Simulation summary

2H-silver; PBE; density of electronic states g(E) within roughly 0.2 eV on either side of the Fermi level 0.293 states/eV per atom; average vF 13.16 10⁵ m/s
WVC2 in Pmm2, -1.5% biaxial strain in the (100) plane; revPBE; atomic volume 10 Å³ per atom
titanium dioxide(B), +2.4% biaxial strain in the (001) plane; PBEsol; strain-induced change in total energy 14.38 meV atom⁻¹; average in-plane normal stress (+ tensile, − compressive) 7.856 GPa
orthorhombic ordered Sn0.5Si0.5O2 in Cmmm; r2SCAN; calculated VBM–CBM gap 3.0 eV
trigonal VCr2Ta3C6 (vanadium chromium tantalum carbide) in P3; LDA (remark: doubtful: it includes the strain energy of another functional's geometry); heat of formation 0.1 eV atom⁻¹
CuPt-ordered GaP0.5As0.5, on the lattice of Al2PAs; PBEsol; softest optical mode frequency at q = 0 (negative if unstable) 69.20 cm^-1
hexagonal boron arsenide in P63/mmc, -3% biaxial strain in the (0001) plane; r2SCAN+rVV10 (remark: without LO-TO splitting); highest Γ-point phonon frequency 941 cm^-1 [experiment: unstrained BAs (zinc blende, F-43m): highest zone-centre phonon = 698 cm⁻¹ (single crystal, 294 K, Raman spectroscopy)]
rhombohedral Bi2RuFeO6 (bismuth ruthenium iron oxide) in R3; PBEsol; net magnetic moment μ 0.4 μB per atom
Ga4Se3S in P3m1; PBE+D3(BJ); heat of formation -0.6 eV atom⁻¹
rhombohedral Cs4HgNi3F12 (cesium mercury nickel fluoride) in R-3m; PBE; atomic volume 18 Å³ per atom
simple cubic bismuth; RPBE+D3; B0 50 GPa [experiment: Bi (R-3m): bulk modulus = 31.3 GPa (293 K)]
cubic boron phosphide, +2.25% biaxial strain in the (001) plane, other dimensions held; r2SCAN+D3(BJ)-ATM; softest optical mode frequency at q = 0 (negative if unstable) 787.6 cm^-1; mean clamped-ion dielectric constant 8.777 [experiment: unstrained BP (zinc-blende, F-43m): electronic permittivity = 8.2]
orthorhombic W2MoO9 (tungsten molybdenum oxide) in Cmmm; PBE; polycrystalline shear modulus in the Voigt-Reuss-Hill approximation 110.6 GPa; Young's modulus E in the Hill approximation 273.0 GPa
bcc iron, +3% biaxial strain in the (111) plane; WC; net magnetic moment μ 2.1 μB per atom [experiment: unstrained Fe (Im-3m): saturation moment per atom = 2.22 μB (bulk)]
tetragonal SrMgOsO4 (strontium magnesium osmium oxide) in I4mm; PBEsol; D_calc 6.922 g cm⁻³; average nearest-neighbor distance 1.989 Å; unit-cell edge length a 3.815 Å; cell parameter along the c axis 12.07 Å; avg. 1NN shell distance (Mg site) 1.972 Å
AuBe5-type Ni5Zr in F-43m; PW91; calculated VBM–CBM gap 0.0 eV [experiment: band gap = 0 eV (AuBe5 type, a metal, no gap)]
2H-CuGaO2 in P63/mmc, -1.5% biaxial strain in the (0001) plane; HSEsol; calculated minimum direct band gap 3.541 eV [experiment: unstrained CuGaO2 (Pna21): band gap = 1.47 eV (powder, diffuse reflectance absorption edge)]
BiVTe3 (bismuth vanadium telluride), two-dimensional (2D) nanosheet; r2SCAN+D3(BJ); net magnetic moment μ 0.4 μB per atom
tetragonal Fe-Pt compound Fe4Pt in I4/mmm; PET-OMat-S (machine-learned potential); polycrystalline shear modulus in the Voigt-Reuss-Hill approximation 59.91 GPa; Young's modulus E in the Hill approximation 160.7 GPa; elastic stiffness coefficient c11 218.5 GPa; elastic stiffness coefficient c12 128.4 GPa; elastic stiffness coefficient c13 155.8 GPa; elastic stiffness coefficient c33 203.2 GPa
YSc3AlN5 in R3m; MACE-MPA-0+D3(BJ) (machine-learned potential); softest optical mode frequency at q = 0 (negative if unstable) 118.4 cm^-1
orthorhombic copper cobalt tin selenide in Fmm2, at 4.5 GPa; LDA; density of electronic states g(E) within roughly 0.4 eV on either side of the Fermi level 0.566 states/eV per atom; largest atomic spin magnetic moment 1.409 μ_B
rhombohedral Al2NP in R3m, +1.6% uniaxial strain along [1-100], other dimensions held; PET-OMat-S (machine-learned potential); strain-induced change in total energy 2.288 meV atom⁻¹; σ (uniaxial, tension positive) 2.868 GPa
rhombohedral ordered Ge0.6Si0.4 in R3m, -1.6% biaxial strain in the (0001) plane; PBE; atomic volume 22 Å³ per atom
LaRu4P12 in Im-3, -1.5% biaxial strain in the (001) plane; PET-MAD-S 1.6 (machine-learned potential); strain-induced change in total energy 6.775 meV atom⁻¹; average in-plane normal stress (+ tensile, − compressive) -4.792 GPa
marcasite-type ruthenium diphosphide; PBEsol; atomic volume 14 Å³ per atom [experiment: volume = 14.42 Å³/atom (diffraction)]
cubic In4Bi3Sb (indium bismuth antimonide) in P-43m; SevenNet-l3i5 (machine-learned potential); polycrystalline shear modulus in the Voigt-Reuss-Hill approximation 10.79 GPa; Young's modulus E in the Hill approximation 29.78 GPa; elastic stiffness coefficient c11 51.35 GPa; elastic stiffness coefficient c12 36.31 GPa; elastic stiffness coefficient c44 13.74 GPa; Poisson's ratio (Voigt–Reuss–Hill average) 0.380
Zn6SSe5 in P3m1; Stillinger-Weber (force field) (remark: without LO-TO splitting); highest Γ-point phonon frequency 438 cm^-1
Sn5Ge3 in P-43m, -2.4% biaxial strain in the (001) plane; PBEsol; density of electronic states g(E) within roughly 0.2 eV on either side of the Fermi level 0.064 states/eV per atom; strain-induced change in total energy 8.957 meV atom⁻¹; average in-plane normal stress (+ tensile, − compressive) -1.995 GPa
hexagonal LuGaO3 (lutetium gallium oxide) in P63/mmc; SevenNet-l3i5 (machine-learned potential); heat of formation -2.8 eV atom⁻¹
4H-GeC in P63mc, +2% biaxial strain in the (0001) plane; r2SCAN; calculated VBM–CBM gap 2.3 eV
hexagonal MgRh6P4 (magnesium rhodium phosphide) in P-6m2; PBE; density of electronic states g(E) within roughly 0.4 eV on either side of the Fermi level 0.456 states/eV per atom
Y2PtSnO6 in R-3; SevenNet-0 (machine-learned potential); softest optical mode frequency at q = 0 (negative if unstable) -57.69 cm^-1